First-principles data

DFT (PBE) run on Sr3P2As4I4 (P3m1) finished: D_calc = 3.888 g/cm3, average nearest-neighbour interatomic distance = 2.668 angstrom, lattice parameter a = 6.966 angstrom, c-axis length = 11.51 angstrom, mean radius of the first coordination shell around the strontium site = 3.471 angstrom
DFT (r2SCAN) run on Sr3Ir2O7 (C2/m) (remark: doubtful) finished: electronic DOS in a window of about ±0.4 eV centered on the Fermi energy = 0.513 states/eV per atom
MACE-MPA-0 (machine-learned potential) run on Y2InGaO6 (R3) finished: B_0 = 148 GPa
hybrid DFT (HSE06) run on YNbO4 (P-4m2) finished: calculated minimum vertical band gap = 3.427 eV; vs experimental value: YNbO4 (monoclinic fergusonite, C2/c): band gap = 4.55 eV (powder, UV-vis diffuse reflectance)
DFT (PBEsol) run on TiIrNi2Si4 (Pm) finished: electronic DOS in a window of about ±0.2 eV centered on the Fermi energy = 0.302 states/eV per atom
DFT (r2SCAN) run on Co2Pt3Si10 (I4/mmm), +1.2% biaxial strain in the (001) plane finished: calculated E_g = 0.00 eV
DFT (PBE) run on GaAlN2 (P3m1) finished: lattice parameter a = 3.173 angstrom, c-axis length = 10.28 angstrom, D_calc = 4.624 g/cm3, average nearest-neighbour interatomic distance = 1.925 angstrom
DFT-LDA run on rock-salt SrS (Fm-3m), at 6 GPa finished: hole eff. mass (directional harmonic avg.) = 0.473 m0